| Compound | Symmetry | System | Theory | Remark | Result | experimental value |
|---|---|---|---|---|---|---|
| HfNb2O7 | Pa-3 | on the lattice of HfV2O7 | HSE06 | - | calculated smallest direct gap 5.532 eV | - |
| Sn3S2SeTe3 | R3 | - | HISS | - | calculated band gap 0.00 eV | - |
| RuCoNiAl3 | P4mm | -1% (110) biaxial strain | r2SCAN | - | strain normal to the (110) plane 0.562 % | - |
| Bi4S3SeTe2 | R3m | - | r²SCAN+D3(BJ) | - | mean electron effective mass 0.37 electron masses | - |
| CaNb2O6 | C2/m | +1% (001) biaxial strain | PBEsol | - | volume 13.8 Å³ per atom | unstrained CaNb2O6 (Pbcn): volume = 12.41 Å³/atom (diffraction) |
| arsenopyrite-type IrN2 | - | - | HSE06 | - | shortest distance from Ir to its first shell of neighbours 2.028 Å; longest distance from Ir to its first shell of neighbours 2.105 Å | - |
| VAl | Cmcm | - | PET-MAD-S 1.6 (machine-learned potential) | - | formation energy -0.16 eV per atom | - |
| BeMg2O3 | Imm2 | - | PET-OMat-S (machine-learned potential) | - | volume 10.3 Å³ per atom | - |
| IrCo7 | Fm-3m | - | PBEsol | - | lowest optical phonon at the zone centre (negative if imaginary) 100.7 cm⁻¹ | - |
| GeBiO2I | I4mm | - | mBJ | - | hole mass (harmonic mean over directions) 1.160 m_e; median energy of the optical transitions 5.753 eV | - |
| CsRbV2As4 | F-43m | - | TM | - | volume 35.9 Å³ per atom | - |
| AgSe | C2/m | - | HISS | doubtful: it relaxed to a cell whose proportions differ from the given one's by over 8% | density of states within about 0.4 eV of the Fermi level 0.167 states/eV per atom | - |
| ordered Ga0.8Al0.2 | C2/m | - | PBEsol | - | density 5.859 g/cm³; mean distance to the nearest neighbour 2.838 Å; lattice constant a 8.954 Å; lattice constant b 4.189 Å; lattice constant c 6.406 Å; β of the conventional cell 133.8 ° | - |
| Al7P2As2Sb3 | R3m | - | PET-OMat-S (machine-learned potential) | - | formation energy -0.32 eV per atom | - |
| Sr2GaSi | C2 | - | HSE06 | - | calculated band gap 0.00 eV | - |
| TiRe2Mo | Fm-3m | - | BEEF-vdW | - | density of states within about 0.2 eV of the Fermi level 0.387 states/eV per atom; mean Fermi velocity 4.026 10⁵ m/s | - |
| GdYMn2Fe2Si4 | C222 | - | HSE06 | doubtful | energy of mixing from YMnFeSi2 and GdMnFeSi2 in the I-4m2 structure 0.415 meV/atom | - |
| Heusler Co2MnGa | Fm-3m | +1.6% uniaxial strain along [110] | LDA+SOC | - | density of states within about 0.2 eV of the Fermi level 0.603 states/eV per atom; largest spin moment on one atom 2.599 μB; largest orbital moment on one atom, in size 0.018 μB | unstrained Co2MnGa (L21, Fm-3m): ordered moment = 3 μB (for Mn) |
| Zn2Sn2AsBiSb2 | C2 | - | HSE06 | - | energy of mixing from Zn2Sn2AsSb3 and Zn2Sn2AsBi3 in the C2 structure -1.374 meV/atom | - |
| Li5CuO4 | C2/m | - | PBEsol+DMFT | - | largest lasting moment of a d shell in the paramagnet 0.000 μB; largest instantaneous moment of a d shell 0.815 μB | - |
| SnPb3Cl4I4 | P1 | - | r²SCAN+rVV10 | - | volume 35.0 Å³ per atom | - |
| Sn4Te5 | I4/m | - | HSE06 | without LO-TO splitting | highest zone-center phonon frequency 124 cm⁻¹ | - |
| FeVF6 | Fm-3m | - | LDA+U | not the ground state; doubtful: the cells may be in different spin or electronic states, so their differences needn't come from the stated change | net magnetic moment 0.85 μB per atom | - |
| Cd2Zn2SSe3 | Amm2 | - | PBEsol | - | bulk modulus 60 GPa | - |
| SrP | Immm | fixed SrAs cell | PBEsol | without LO-TO splitting | highest zone-center phonon frequency 399 cm⁻¹ | - |
| InGa2AlAs2P2 | P2 | - | r²SCAN+D4 | - | calculated band gap 1.37 eV | - |
| ordered Al0.5In0.5O | I4mm | - | PBEsol | - | lowest optical phonon at the zone centre (negative if imaginary) 198.7 cm⁻¹; mean electronic relative permittivity 4.879; long-wavelength refractive index (mean over directions) 2.209; birefringence (extraordinary less ordinary index) 0.177 | - |
| In3Al5P6As2 | R3m | - | PBEsol | doubtful | mean lattice thermal conductivity at 300 K 18.94 W/(m K); lattice thermal conductivity along the c axis at 300 K 9.190 W/(m K); mean lattice thermal conductivity at 300 K with a single isotope of each element 18.97 W/(m K) | - |
| CaYPd2 | P4/mmm | - | BLYP | - | density of states within about 0.2 eV of the Fermi level 0.500 states/eV per atom; mean Fermi velocity 5.662 10⁵ m/s | - |
| WO3 | P4/nmm | - | QSGW | - | calculated smallest direct gap 2.369 eV | WO3 (P21/c): smallest direct gap = 3.5 eV (direct optical gap, photoelectrochemical) |
| PdNi2Ge4 | R-3m | +1.5% (0001) biaxial strain | GAM | - | calculated band gap 0.00 eV | - |
| Ti2PdAu3 | P4mm | fixed Zr2PdAu3 cell | r2SCAN | - | lowest optical phonon at the zone centre (negative if imaginary) 38.66 cm⁻¹ | - |